{"compound": "chalcopyrite CuInSe₂", "method": "DFT (PBE)", "a-axis lattice constant [Å]": 5.869, "c-axis length [Å]": 11.81, "density [g/cm3]": 5.492, "average nearest-neighbour interatomic distance [Å]": 2.500, "minimum first-shell distance around Se [Å]": 2.449, "longest Se bond length in the first coordination shell [Å]": 2.652, "measured": "a = 5.784, c = 11.614 Å (chalcopyrite, 300 K, slightly In-rich, X-ray powder diffraction), density = 5.65 g/cm³ (chalcopyrite)"}
{"compound": "orthorhombic NiGe", "space_group": "Pnma", "method": "DFT (PBEsol)", "a-axis lattice constant [Å]": 5.323, "lattice parameter b [Å]": 3.429, "c-axis length [Å]": 5.745, "density [g/cm3]": 8.320, "average nearest-neighbour interatomic distance [Å]": 2.323, "shortest Ni–X distance (X any atom) [Å]": 2.323, "measured": "a = 5.4, b = 3.45, c = 5.85 Å (powder, X-ray diffraction, on the paper's own axes)"}
{"compound": "HfWO5", "space_group": "Pm", "method": "r2SCAN meta-GGA", "a-axis lattice constant [Å]": 6.380, "lattice parameter b [Å]": 3.781, "c-axis length [Å]": 7.496, "density [g/cm3]": 8.129, "average nearest-neighbour interatomic distance [Å]": 1.898, "β (conventional cell) [°]": 92.03}
{"compound": "ordered Sn₀.₂Si₀.₃Ge₀.₅", "space_group": "I-4m2", "system": "(001)-plane biaxial strain: -2.4%", "method": "DFT (PBEsol)", "a-axis lattice constant [Å]": 3.973, "c-axis length [Å]": 29.41, "density [g/cm3]": 4.900, "average nearest-neighbour interatomic distance [Å]": 2.437, "minimum first-shell distance around Si [Å]": 2.400, "longest Si bond length in the first coordination shell [Å]": 2.413}